Compound  Space group  System  experimental value  Theory  Remark  Result
tantala  #65  uniaxially strained by -1% along [010]  unstrained Ta2O5 (Amm2): band gap 4.0 eV (powder, diffuse reflectance)  HSE06@PBE  -  calculated band gap 3.9 eV
ordered ReS0.5Se1.5  #156  -  -  PBE+D3(BJ)  -  formation energy -0.2 eV/atom
KMgSb  #129  ε_biax = -3% in the (001) plane, all other strains zero  -  DFT (LDA)  doubtful  lowest optical phonon at the zone centre (negative if imaginary) 78.31 cm⁻¹
CoRhAs  #189  under 6 GPa pressure  -  DFT-r2SCAN  -  magnetic moment 0.4 μB/atom
ordered Sc0.5Ga0.5N  #156  -  -  GW (G₀W₀@PBE)  -  calculated smallest direct gap 3.002 eV
kappa-Fe3AlC  Pm-3m  -0.75% uniaxial strain along [001]  -  DFT-PBE  -  magnetic moment 0.6 μB/atom
ordered In0.5Al0.5N  #156  -  -  MACE-MPA-0 (machine-learned potential)  -  volume 13 Å³/atom
ordered Ga0.5Al0.5Sb  #115  under 1 GPa pressure  -  PET-OMAD-S (machine-learned potential)  -  lowest optical phonon at the zone centre (negative if imaginary) 58.94 cm⁻¹
TiTaSi2  #187  uniaxially strained by +2.4% along [001]  -  MACE-MPA-0 (machine-learned potential)  -  volume 16 Å³/atom
cubic BTO  #221  (111) in-plane biaxial strain of -1.2%  unstrained BaTiO3 (Pm-3m): band gap 3.41 eV (thermal gap from high-temperature equilibrium conductivity (above 600 C), conductivity minimum vs PO2)  DFT-PBE  -  calculated smallest direct gap 1.857 eV
Bi2MoO6  #64  -  Bi2MoO6 (koechlinite, Pca21): density 8.28 g/cm³ (X-ray density)  DFT-PBEsol  -  lattice constant a 5.352 Å; lattice constant b 16.51 Å; lattice constant c 5.391 Å; density 8.505 g/cm³; mean distance to the nearest neighbour 2.050 Å; shortest distance from Mo to its first shell of neighbours 1.876 Å
AuAg2Sn  #156  -  -  PET-OMat-S (machine-learned potential)  -  elastic constant C11 78.74 GPa; elastic constant C12 77.19 GPa; elastic constant C13 61.73 GPa; elastic constant C33 128.6 GPa; elastic constant C44 7.39 GPa
ZnS3  #25  with the lattice vectors of MgS3  -  DFT-PBEsol  doubtful  density of states within about 0.2 eV of the Fermi level 0.186 states/eV per atom; mean Fermi velocity 11.80 10⁵ m/s
TaWCN  R3m  -  -  DFT-PBEsol  -  density of states within about 0.2 eV of the Fermi level 0.324 states/eV per atom; mean Fermi velocity 6.621 10⁵ m/s
Ba2SrTi3O9  #65  -  -  rigid-ion Morse (force field)  -  lowest optical phonon at the zone centre (negative if imaginary) 91.29 cm⁻¹
Bi2Se  #164  (0001) in-plane biaxial strain of +1%  -  r²SCAN+D4  -  density of states within about 0.4 eV of the Fermi level 0.518 states/eV per atom